- elementary step Si₂H₆_ad → 2 SiH₃_ad on Mo(110) with a Cl precoverage of 8.9 × 10¹⁴ atoms/cm², supercell area of 1.12 nm²: optB88-vdW//rev-vdW-DF2 (remark: the same calculation in rev-vdW-DF2 missed its lab check on clean surfaces' barriers; an adsorbed state may be short-lived; the layer rearranges into a higher form than its reference, and a lower one may exist; only an estimate, as no saddle converged) ETS − EIS, with the adsorbed reactant as initial state 1.69 eV
- clean tungsten (110) surface, reaction PhNMe2 → C8H10N* + H* (by C-H scission; PhNMe2 = N,N-dimethylaniline), surface cell area 1.13 nm²: r²SCAN+rVV10 (remark: this method missed its lab check on barriers) energy barrier with respect to the adsorbed state 0.83 eV, transition-state energy relative to the separated reactants -2.96 eV
- AlClI₂ on the Al/Rh-terminated (110) surface of RhAl: rev-vdW-DF2 (remark: a pose with a barely broken bond is lower; some starts fell apart, so it may be short-lived) nearest surface Rh distance from adsorbate Al 2.39 Å, shortest Al-Al bond length at the adsorbate/surface interface 3.17 Å, nearest surface Rh distance from adsorbate I 2.82 Å, adsorbate Al–Cl bond length 2.14 Å, adsorbate Al–I bond length 2.79 Å
- low quartz (silica), V(O)-Al(Si) associate, charge 0, spin 1/2, about C1 symmetry, nucleus: O with 1 Si at 1.60 Å and 1 Al at 1.68 Å, 3.35 Å from the atom with the most spin: HSE (remark: this charge is never the stable one) ¹⁷O A-tensor eigenvalue of smallest magnitude -17.7 MHz, intermediate-magnitude principal value of the ¹⁷O hyperfine tensor -17.8 MHz, largest-magnitude principal value of the ¹⁷O hyperfine tensor -32.6 MHz, core-polarisation term of the isotropic ¹⁷O HFCC 3.53 MHz
- wurtzite-structure AlN with 66.7% of its cation sites occupied by Ga, zero stress, single Ga₃₂Al₁₆N₄₈ SQS, monodomain state: r²SCAN (remark: not checked against measurements) piezoelectric modulus e33 0.91 C/m², piezoelectric modulus e31 -0.46 C/m², piezoelectric modulus e15 -0.31 C/m², effective piezoelectric stress coefficient e31,f of a clamped film -0.68 C/m²
- free-standing HfO₂ slab (parent phase: monoclinic P21/c, orientation: (100), cation layers: 6), 2 × (O → 2 F) per face per cell, cell area 27 Å²: r²SCAN+rVV10 (remark: not checked against measurements) average bond length d_avg in cation layer 1 from the surface (mean of both sides of the slab) 2.103 Å, average bond length d_avg in cation layer 2 from the surface (mean of both sides of the slab) 2.138 Å, average bond length d_avg in cation layer 3 from the surface (mean of both sides of the slab) 2.125 Å
- Cl monovacancy in a free-standing BiOCl monolayer: HSE (remark: such values missed their lab check) transition level ε(2-/-) measured from the VBM 4.01 eV, transition level ε(2-/-) measured down from the CBM -0.24 eV, (-1/-2) charge transition level relative to the vacuum level -4.17 eV, transition level ε(-/+) measured from the VBM 3.38 eV, transition level ε(-/+) measured down from the CBM 0.39 eV, (+1/-1) charge transition level relative to the vacuum level -4.80 eV
- amorphous InGaZnO4 of low density (5.24 g/cm³), In atom (bonded to 5 O; 4.00 Å from the defect) at an O vacancy holding two H (charge 0; as two H on metals; the missing O was bonded to 2 In and 2 Zn; nearest metals Zn at 2.1 Å, In at 2.2 Å, Zn at 2.6 Å, In at 3.2 Å and Ga at 3.4 Å): r²SCAN (remark: such values missed their lab check, which had only other elements; a learned potential made the glass; includes a lasting rearrangement of the glass) C_Q(¹¹⁵In) 183 MHz, asymmetry ηQ of the quadrupole coupling tensor 0.64
- 3C-SiC (F-43m), vacancy of Si, 3C polytype, charge +1, spin 1/2, about C2v symmetry, nucleus: C with 4 Si at 1.88 to 1.89 Å, 2.93 Å from the atom with the most spin, mean of 2 alike: PBEsol on HSE06 geometries (remark: a lower, rearranged state exists; the state is in doubt; may be spin-contaminated) isotropic ¹³C hyperfine coupling constant 11.5 MHz, dipolar ¹³C hyperfine coupling constant T (A∥ = a_iso + 2T) 4.02 MHz, spin density integrated over the atom's Voronoi cell 0.037 electrons
- Al₂Ti (Cmmm), point defect Tiᵢ, with b the longer of the a and b axes: r²SCAN relaxation volume in a 216-site supercell 28.1 Å³, d_min(defect–Al) 2.44 Å
- aqueous oxidation of the Si-Si bond of Si(SiH3)2(OH)-SiH3 (a cluster model of silicon) by peracetic acid with HF, multi-step oxidation pathway, 3 extra explicit waters, 1 mol L⁻¹ pre-associated etchant: r²SCAN-D4/SMD//B3LYP-D4 (remark: this method missed its lab check; the change with temperature is unreliable) log10 of the Eyring rate constant per bond (s⁻¹) at 80 °C and 1 M preassociated etchant -0.1
- amorphous Si₃N₄ film surface with NH₂ and NH site densities of 4.3 and 4.3 nm⁻², respectively, bis(diethylamino)silane adsorbed, surface cell area 2.33 nm²: r²SCAN+rVV10 (remark: one patch of a glass that a learned potential made; the slab has a lower form) change in the cell's dipole moment on adsorption (positive if its positive end points outward) -0.09 e Å, zero-point vibrational energy correction to E_ads 0.04 eV, ΔS_ads (harmonic, 250 °C, 1 bar) -207 J/(mol K)
- OBO* on Rh(211): rev-vdW-DF2 nearest surface Rh distance from adsorbate O 2.04 Å, nearest surface Rh distance from adsorbate B 2.36 Å, longest O-B bond length in the adsorbate 1.39 Å
- the gas-phase ion-pair formation e⁻ + FeI(CO) → FeI⁻ + CO⁺ + e⁻: PBE0-D3(BJ)//ωB97X-D3(BJ) (remark: not checked against measurements) reaction threshold energy from thermochemistry at 0 K 14.13 eV
- InMe3 adsorbed on fluorinated α-Al2O3(0001), with 15.3 bridging F per nm², coverage 0.73 per nm², intact: rev-vdW-DF2//r²SCAN+rVV10 (remark: not checked against measurements) adsorption energy (negative if bound) -0.37 eV
- oxygen vacancy near the a-SiO₂/a-InGaZnO₄ interface (model 2), 5.4 Å into the amorphous SiO2 from interface 1, total charge 0, reaction: Si-Si + a free H atom → Si• + H-Si, or a bridge of H: r²SCAN+rVV10 (remark: one path at one site in one model; not checked against measurements) energy of the final state relative to the neutral site alone and a free H atom -1.12 eV
- orthorhombic ruthenium sesquisilicide: rev-vdW-DF2 mean atomic volume 14 Å^3/atom; vs measured: volume = 13.45 Å³/atom (diffraction)
- the reaction cyclo[C(CH3)(O)CHCHCHCH]* → CH3C(O)CHCHCHCH* on Ir(211): rev-vdW-DF2 (remark: not checked against measurements) reaction energy with each species adsorbed separately -0.10 eV
- CH₂NH on the Co/Si-terminated (100) surface of CoSi: detailed balance with unit sticking on r²SCAN+rVV10//rev-vdW-DF2 (remark: the same calculation in rev-vdW-DF2 missed its lab check on binding energies; the slab's lower magnetic state isn't used) desorption rate constant at 200 °C, log10(k/s⁻¹) -5.1, desorption rate constant at 300 °C, log10(k/s⁻¹) -1.1, desorption rate constant at 400 °C, log10(k/s⁻¹) 1.6
- subsurface interstitial B under the Ta(110) surface, 1.6 B atoms/nm², most stable site 2.15 to 4.3 Å deep: rev-vdW-DF2 largest atomic displacement in the host lattice 0.56 Å, lattice distortion energy of the host 1.35 eV
- amorphous ternary oxide containing indium and zinc in a mole ratio of 1 to 2, hydroxyl's O at interstitial H (charge -1; with two electrons trapped on metals): HSE06 ΔSCF on r²SCAN geometries (remark: a learned potential made the glass; most sites may ionize in a larger cell; some sites include a lasting rearrangement of the glass; most sites are probably less stable than at charge +1) O 1s ΔBE spread (1σ over 8 sites) 0.59 eV
- interstitial Mo atom in organosilicate glass (SiCOH) with one methyl per three Si atoms, net charge +1, mean of the cells: r²SCAN (remark: the glass is a bond-switching model) atoms-in-molecules charge of Mo at the migration TS 0.90 e, total magnetic moment at the transition state of migration 5 Bohr magnetons, nearest-neighbour distance of Mo at the migration saddle point 2.31 Å, distortion energy of the amorphous matrix at the saddle point for migration 0.46 eV
- (benzene)(1,3-cyclohexadiene)ruthenium adsorbed on bare Ru(0001), coverage 0.99 per nm², reacted: split into RuC12H13 (on Ru) and H (on Ru), 2 Ru-C and 1 C-H bonds opened: vdW-DF2 (remark: the same calculation in r2SCAN+rVV10 missed its lab check; other products may be lower) reactive adsorption energy from the gas (negative if exothermic) -0.73 eV
- the aqueous equilibrium [Si(OH)4] + C2H6O2 ⇌ [Si(C2H5O2)(OH)3] + H2O, ligand, in any protonation state: ethylene glycol: DLPNO-CCSD(T)/CBS//B3LYP-D4 plus ωB97M-V/SMD solvation with no outer waters (remark: not checked against measurements, and ωB97M-V/SMD's mean absolute error on binding constants is 8.1 log units) log Keq at 25 °C -1.6